According to PET-OMAD-S (machine-learned potential), ZnTe (No. 216) (+1.6% [001] uniaxial strain) has a V/N of 28 Å³/atom. As measured, unstrained ZnTe (F-43m) has a volume of 28.08 Å³/atom (diffraction). At the PET-OMAD-S (machine-learned potential) level, Ga<sub>3</sub>Sc<sub>4</sub>PN<sub>8</sub> (No. 6) shows a V/N of 12 Å³/atom. At the SevenNet-0+D3(BJ) (machine-learned potential) level, Sn<sub>2</sub>GeSiO<sub>8</sub> (No. 6) shows a V/N of 11 Å³/atom. At the PET-OMAD-S (machine-learned potential) level, InBN<sub>2</sub> (No. 156) shows a V/N of 10 Å³/atom. According to DFT (PBE), Cd5Zn3S8 (Cm) has a V/N of 24 Å³/atom. At the PBE+D3(BJ) level, α-GaLiO<sub>2</sub> (No. 166) (-1.5% [0001] uniaxial strain) shows a V/N of 9 Å³/atom. Experiment gives unstrained GaLiO2 (Pna21) a volume of 10.75 Å³/atom (diffraction). According to DFT (PBE), AlNiCuAg (No. 216) has a V/N of 14 Å³/atom. According to PET-OMAD-S (machine-learned potential), NaK<sub>5</sub>Se<sub>3</sub> (No. 189) has a V/N of 35 Å³/atom. According to PET-OMat-S (machine-learned potential), AlGaN<sub>2</sub> (No. 156) has a V/N of 11 Å³/atom. According to DFT (PBEsol), fcc Ac has a V/N of 42 Å³/atom. According to r2SCAN meta-GGA, GeSi2O6 (C222) has a V/N of 14 Å³/atom. According to GFN1-xTB (tight binding), WS<sub>3</sub> (No. 129) (under 1 GPa pressure) (remark: doubtful: it relaxed to a cell whose proportions differ from the given one's by over 8%) has a V/N of 26 Å³/atom. At the DFT (PBEsol) level, IrCS<sub>4</sub> (No. 14) shows a V/N of 18 Å³/atom. At the DFT (PBE) level, SnHfSe<sub>4</sub> (No. 123) (under 4 GPa pressure) shows a V/N of 24 Å³/atom. At the DFT-LDA level, SnGe<sub>3</sub>TeSe<sub>3</sub> (No. 6) shows a V/N of 24 Å³/atom. At the DFT (PBEsol) level, C15 NaAu<sub>2</sub> shows a V/N of 20 Å³/atom. Experimentally, NaAu2 (Fd-3m) has a volume of 20.16 Å³/atom (diffraction). At the r2SCAN meta-GGA level, Sr2ZrNbO6 (P4/mmm) (at 16 GPa) shows a V/N of 13 Å³/atom. At the rev-vdW-DF2 level, 2H-NbS<sub>2</sub> (under 0.5 GPa pressure) shows a V/N of 19 Å³/atom. According to GFN1-xTB (tight binding), GaAl<sub>4</sub>P<sub>4</sub>Sb (No. 8) has a V/N of 22 Å³/atom. At the DFT (PBE) level, rock-salt LaAs (No. 225) shows a V/N of 30 Å³/atom. In experiments on it, the volume is 28.72 Å³/atom (diffraction). According to DFT (PBEsol), AlGaP<sub>2</sub> (No. 8) has a V/N of 20 Å³/atom. At the DFT (PBE) level, GaAlSb2 (Pmn21) shows a V/N of 30 Å³/atom. At the DFT (PBE) level, Al<sub>2</sub>BiLaO<sub>6</sub> (No. 155) shows a V/N of 11 Å³/atom. At the DFT (PBEsol) level, 2H-SiC (P63mc) (started as wurtzite) shows a V/N of 10 Å³/atom. When it is measured, the volume is 10.34 Å³/atom (diffraction). According to EAM (force field), NiCo<sub>11</sub>Mo<sub>2</sub>Ta<sub>2</sub> (No. 38) (under biaxial strain of -2.25% in the (001) plane) has a V/N of 12 Å³/atom. According to DFT (PBEsol), IrPdGeSi (No. 6) has a V/N of 15 Å³/atom. At the SevenNet-l3i5 (machine-learned potential) level, MgS<sub>2</sub> (No. 166) shows a V/N of 21 Å³/atom. At the r2SCAN meta-GGA level, InZnGe (No. 216) shows a V/N of 22 Å³/atom. According to SevenNet-l3i5 (machine-learned potential), AlNiBi<sub>2</sub>O<sub>6</sub> (No. 123) has a V/N of 11 Å³/atom. According to MACE-MPA-0 (machine-learned potential), SnZnCu<sub>2</sub>O<sub>4</sub> (No. 164) (under biaxial strain of -1.6% in the (0001) plane) has a V/N of 13 Å³/atom. At the GFN1-xTB (tight binding) level, CSi<sub>7</sub> (No. 156) shows a V/N of 19 Å³/atom. At the MACE-MPA-0 (machine-learned potential) level, Sc6NiTe2 (P-62m) shows a V/N of 22 Å³/atom.